| Compound | Space group | System | Theory | Atomic volume [Å^3/atom] | measured |
|---|---|---|---|---|---|
| Zn$_2$HgCd$_3$Te$_6$ | P3m1 | - | Stillinger-Weber (force field) | 32 | - |
| 2H-WSe$_2$ | - | under 3 GPa | GFN1-xTB (tight binding) | 18 | WSe2 (P63/mmc) at ambient pressure: volume 20.15 Å³/atom (diffraction) |
| Cd$_2$CaAs$_2$ | P-3m1 | - | r2SCAN meta-GGA | 24 | volume 23.99 Å³/atom (diffraction) |
| AuSbSSe | R3m | under 3 GPa | MACE-MPA-0 (machine-learned potential) | 28 | - |
| AlInSe$_3$ | P6$_3$/mmc | - | PBE+D3(BJ) | 24 | - |
| Al$_6$NbMo | C2/m | - | PET-OMat-S (machine-learned potential) | 16 | - |
| Ga$_4$In$_2$As$_5$Sb | P3m1 | -1% [11-20] uniaxial strain | DFT (PBE) | 27 | - |
| barium monoferrite (Fe$_2$BaS$_4$) | - | +2% [100] uniaxial strain | CHGNet 0.3.0 (machine-learned potential) | 21 | - |
| ZnCd$_5$Se$_6$ | P-3m1 | - | PBE+D3 | 22 | - |
| In2Al2NAs3 | Pm | +2.4% uniaxial strain along [100] | WC | 22 | - |
| W3NbS4Se4 | P-6m2 | - | PBE+D3(BJ) | 19 | - |
| Al$_4$Ga$_2$NAs$_5$ | P3m1 | - | DFT (PBE) | 22 | - |